DFT results

| Compound | Symmetry | System | expt. | Theory | Remark | Result |
|---|---|---|---|---|---|---|
| hexagonal Mn₄GaC₂As | P6̄m2 | - | - | DFT-LDA | - | net spin moment 0.77 Bohr magnetons per atom |
| ZrHf2SeS5 | Cm | - | - | SevenNet-0+D3(BJ) (machine-learned potential) | - | compression modulus 43 GPa |
| tetragonal Pt₈Te | I4/mmm | (001) face, 7.9 Å thick | - | HSE06 hybrid DFT | - | near-Fermi-level density of states (DOS, window half-width ≈ 0.2 eV) 0.725 states/eV per atom |
| tetragonal ordered CoGa₀.₇₅Al₀.₂₅ | P4/mmm | - | - | DFT-LDA | - | near-Fermi-level density of states (DOS, window half-width ≈ 0.4 eV) 0.602 states/eV per atom |
| monoclinic Y₅Ru₂O₁₂ | C2/m | Rh at the Ru position, substitution level 1/4 | - | HISS | - | calculated widest DOS gap near the Fermi level E_F 2.362 eV; calculated ε(lowest unoccupied) − ε(highest occupied) 2.362 eV; net spin magnetization integrated over the cell 9 μB; maximum site-projected spin moment 1.885 μB |
| hexagonal tungsten disilicide | P6₂22 | Y at the W position, substitution level 1/9 | - | r2SCAN meta-GGA | - | unit cell dimension a 4.682 angstrom; cell length c 6.578 angstrom; ⟨d⟩ from the doped site to its 10 NNs 2.718 angstrom; volume change per atom 3.788 % |
| tetragonal ordered Sc₀.₆₂₅Al₀.₃₇₅N | P4mm | neutral vacancy on the Al sublattice (site 2 of 2), 32-atom simulation cell | - | MS-B86bl | doubtful: the moment doesn't fit the electron count, so bands are partly filled on this k-mesh | net spin magnetization integrated over the cell 1.125 μB; maximum site-projected spin moment 0.169 μB |
| rhombohedral FeCuBi₂O₆ | R3 | neutral vacancy on the O sublattice (3-fold site), 40-atom supercell, referenced to the pure elements | - | r2SCAN+rVV10 | not the ground state; doubtful: it includes the strain energy of another functional's geometry | E_f 1.63 eV |
| tetragonal Ba₂Zn₇Al | P4̄m2 | - | - | PET-MAD-S 1.6 (machine-learned potential) | - | polycrystalline shear modulus in the Voigt-Reuss-Hill approximation 19.73 GPa; modulus of elasticity (Hill average) 51.42 GPa; elastic stiffness constant C11 86.06 GPa; elastic stiffness constant C12 10.73 GPa; elastic stiffness constant C13 37.53 GPa; elastic stiffness constant C33 49.63 GPa |
| monoclinic LuSbI₆ | C2 | 2D slab, 1-layer slab | - | HISS | - | EA 3.30 eV |
| GeRhTe₃ | - | neutral vacancy on the Rh sublattice in a sheet, 30-atom simulation cell | - | HSE06 hybrid DFT | doubtful: a missing or small moment may come from starting with too little spin, or none | calculated widest DOS gap near the Fermi level E_F 0.720 eV; calculated ε(lowest unoccupied) − ε(highest occupied) 0.000 eV |
| α-titanium | P6₃/mmc | (101̄1) face, 6.6 Å thick | Ti (P63/mmc): work function = 4.17 eV (photoelectric) | HISS | - | E_vac − E_F 3.65 eV |
| tetragonal CaNi₂Ga₂ | I4/mmm | neutral vacancy on the Ni sublattice, 25-atom simulation cell | - | HSE06 hybrid DFT | - | near-Fermi-level density of states (DOS, window half-width ≈ 0.4 eV) 0.430 states/eV per atom |
| KNi2Se2 | I4/mmm | - | volume = 20.49 Å³/atom (diffraction) | DFT (PBEsol) | - | volume 19.2 Å^3/atom |
| monoclinic Pb₄SnSTe₄ | Cm | - | - | DFT (PBEsol) | - | minimum optical phonon frequency ω_min at the Γ point (imaginary modes negative) 22.45 cm-1 |
| rhombohedral La₂Ir₃Hg | R3̄m | - | - | optB88-vdW | - | near-Fermi-level density of states (DOS, window half-width ≈ 0.4 eV) 0.720 states/eV per atom |
| orthorhombic RuSn₄ | Ccce | (010) face, 11.8 Å thick | - | DFT (PBEsol) | - | E_vac − E_F 4.05 eV |
| Ta3Ti2C5 | R-3m | Nb substituting for Ti, 25% Nb | - | r2SCAN meta-GGA | - | near-Fermi-level density of states (DOS, window half-width ≈ 0.4 eV) 0.289 states/eV per atom |
| trigonal RbScHgF₆ | P312 | - | - | DFT (PBEsol) | - | compression modulus 26 GPa |
| monoclinic In₅AlAs₂Sb₄ | Pm | Pb at the In position (site 1 of 5), substitution level 1/10 | - | r2SCAN meta-GGA | - | substitution energy 1.09 eV |
| cubic SrIn₅ | F4̄3m | Ag at the In position (6-fold site), substitution level 1/20 | - | MS0 | doubtful: it includes the strain energy of another functional's geometry | substitution energy -0.02 eV |
| indium monoselenide (InSe) | - | (001)-cut slab, thickness of about 9 Å, with substitution of the outermost In by Ga | - | DFT (PBEsol) | - | nearest-neighbor distance averaged over all atoms 2.658 angstrom; height difference Δz between the highest and lowest atoms 5.358 angstrom; nearest-neighbor distance between a substituted site and the rest of the film 2.637 angstrom |
| tetragonal Pb₄MgS₅ | I4 | - | - | GLLB-SC | - | calculated band gap E_g 2.10 eV |
| tetragonal HfNi₂ZnAl₄ | I4/mmm | W at the Hf position, substitution level 1/4 | - | DFT (PBEsol) | - | near-Fermi-level density of states (DOS, window half-width ≈ 0.4 eV) 0.327 states/eV per atom |